DFT results

When the (100) surface of Sc2In2GaN5 (space group C2/m) (9.2 Å film) is calculated with HSE06 hybrid DFT, the theoretical electronic band gap is 0.0 eV.
We ran DFT (PBEsol) on the point defect Fe_Ni in monoclinic NiPd₃ (space group C2/m) (1 in 8) and found that its a is 5.363 Å, its unit-cell parameter b is 5.362 Å, its unit cell dimension c is 8.075 Å, its average nearest-neighbor distance at the 12-coordinate dopant site is 2.683 Å and its atomic volume change ΔΩ/Ω_0 is 0.273 %.
We ran DFT (PBEsol) on the point defect In_Zn (site 1 of 2) in monoclinic O₈Ta₂Zn₃ (space group C2/c) (1 in 6) and found that its theoretical width of the largest electronic gap close to E_F is 2.770 eV and its theoretical energy of the lowest unoccupied state relative to the highest occupied state is 0.000 eV. In the lab, undoped O8Ta2Zn3 (C2/c) shows a band gap of 4.5 eV (powder, UV-Vis diffuse reflectance).
When hexagonal NV₂Zn(101̄0) (space group P6₃/mmc) (12.4 Å film) is calculated with HSE06 hybrid DFT, the theoretical electronic band gap is 0.0 eV.
We ran DFT-LDA on N substituting for O in Cs2MoOBr5 (space group I4mm) (1 in 4) (remark: doubtful: the moment doesn't fit the electron count, so bands are partly filled on this k-mesh) and found that its cell spin magnetic moment is 2.814 μB and its maximum local spin moment is 0.857 μB.
We ran WC on the point defect Cd_Ga (site 2 of 2) in tetragonal Ga₆MgZr (space group P4/mmm) (1 in 24) and found that its DOS near E_F (about ±0.4 eV) is 0.374 states/eV per atom.
When tetragonal ordered Ba₃Si₀.₅Ge₀.₅O (space group I4̄2m) is calculated with r2SCAN meta-GGA, the volume per atom is 31 Å³/atom.
When rhombohedral Co₂Pd₃(101̄1) (space group R3̄m) (4.6 Å film) is calculated with r2SCAN meta-GGA, the mean distance to the closest neighbouring atom is 2.452 Å, the z_max − z_min of the slab's atomic positions is 3.985 Å and the shortest interatomic distance is 2.326 Å.
When the (10-10) surface of U2Ni3Al (space group P63/mmc) (4.5 Å film) is calculated with SevenNet-0 (machine-learned potential), the surface energy per unit area is 1.7 J/m2.
When the (110) surface of Fe2AgAl3 (space group P4/mmm) (8.1 Å film) is calculated with DFT (PBEsol), the work function Φ is 4.7 eV.
We ran PET-OMat-S (machine-learned potential) on the (10-10) surface of Y3FeAl3Sn2 (space group P-62m) (18.6 Å film) and found that its surface energy per unit area is 0.9 J/m2.
We ran r²SCAN+D3(BJ)-ATM+SOC on a neutral Pt vacancy (site 1 of 4) in Pt4Cu2Al9 (space group P3m1) (45-atom cell) and found that its DOS near E_F (about ±0.4 eV) is 0.187 states/eV per atom.
When the point defect Zn_Ag (next to 12 Ag) in rhombohedral Ag₄Pt (space group R3̄m) (1 in 28) is calculated with DFT-LDA, the DOS near E_F (about ±0.4 eV) is 0.342 states/eV per atom.
We ran DFT (PBEsol) on the (11-20) surface of SrIrGaO6 (space group P312) (10.3 Å film) and found that its electron affinity is 5.8 eV.
When orthorhombic Mg₃O₈Sn₅ (space group Cmm2) is calculated with DFT-LDA, the electron effective mass is 0.57 m₀.
When the point defect Zr_Bi in rhombohedral Bi₆O₁₂Te (space group R3̄) (1 in 12) is calculated with DD-r²SCANH, the theoretical width of the largest electronic gap close to E_F is 2.132 eV, the theoretical energy of the lowest unoccupied state relative to the highest occupied state is 2.132 eV, the cell spin magnetic moment is 1 μB and the maximum local spin moment is 0.165 μB.
When FeSi-type OsSi (space group P213) is calculated with HSEsol, the theoretical electronic band gap is 1.1 eV. In the lab, it shows a band gap of 0.34 eV (direct).
We ran HISS+SOC on hexagonal SrTe(101̄0) (space group P6₃/mmc) (11.9 Å film) and found that its theoretical electronic band gap is 2.7 eV. In the lab, bulk SrTe (Fm-3m) shows a smallest direct gap of 3.6 eV (optical spectroscopy).
We ran DFT (PBEsol) on monoclinic ordered Hf₁.₅Zr₀.₅V₂C₃N (space group Pm) and found that its volume per atom is 10 Å³/atom.
When the (10-10) surface of LaAg2Zn (space group R-3m) (7.9 Å film) is calculated with HSE06 hybrid DFT, the DOS near E_F (about ±0.2 eV) is 0.603 states/eV per atom.
We ran PET-OMAD-S (machine-learned potential) on tetragonal HfMoPdTi (space group P4mm) and found that its Voigt–Reuss–Hill shear modulus is 49.63 GPa, its modulus of elasticity (Hill average) is 134.5 GPa, its elastic constant C11 is 211.5 GPa, its elastic constant C12 is 134.3 GPa, its elastic constant C13 is 115.2 GPa and its elastic constant C33 is 237.1 GPa.
We ran r2SCAN meta-GGA on RuPt5Ag4Cu4 (space group P1) and found that its volume per atom is 15 Å³/atom.
We ran DFT (PBEsol) on tetragonal CaGa₂N₄Si(100) (space group I4̄2m) (7.4 Å film) and found that its ionization potential is 5.3 eV.
When Si substituting for Cu in CaCuO2 (space group P4/mmm) (1 in 8) is calculated with r2SCAN meta-GGA, the average nearest-neighbor distance at the 4-coordinate dopant site is 1.625 Å and the atomic volume change ΔΩ/Ω_0 is 6.371 %.
We ran rev-vdW-DF2 on monoclinic CMo₃NRu (space group C2) and found that its DOS near E_F (about ±0.4 eV) is 0.670 states/eV per atom.
We ran r2SCAN meta-GGA on monoclinic CdCu₃Ti₈ (space group C2/m) and found that its DOS near E_F (about ±0.4 eV) is 0.791 states/eV per atom.
When tetragonal ScZn₅Zr₂(100) (space group I4/mmm) (6.6 Å film) is calculated with r2SCAN meta-GGA, the theoretical electronic band gap is 0.0 eV.
When the (110) surface of Y3Cu2 (space group Cmmm) (4.2 Å film) is calculated with HSE06 hybrid DFT, the DOS near E_F (about ±0.2 eV) is 0.555 states/eV per atom.
We ran rVV10 on rhombohedral FGaS (space group R3m) and found that its electron effective mass is 0.25 m₀.
We ran N12 on the point defect Sb_Sn (5-fold site) in orthorhombic Rh₂Sn₂Sr (space group Cmme) (1 in 12) and found that its DOS near E_F (about ±0.4 eV) is 0.621 states/eV per atom.
We ran DFT (PBEsol) on RbAg2Cl3 (space group Immm) and found that its shear sound speed (polycrystalline) is 1.329 km/s and its Debye temperature Θ_D from the average sound velocity is 151.1 K.
We ran DFT (PBEsol) on the (010) surface of MoAs2 (space group C2/m) (6.6 Å film) and found that its theoretical electronic band gap is 0.0 eV. As measured, bulk MoAs2 (C2/m) has a band gap of 0 eV (a metal, no gap).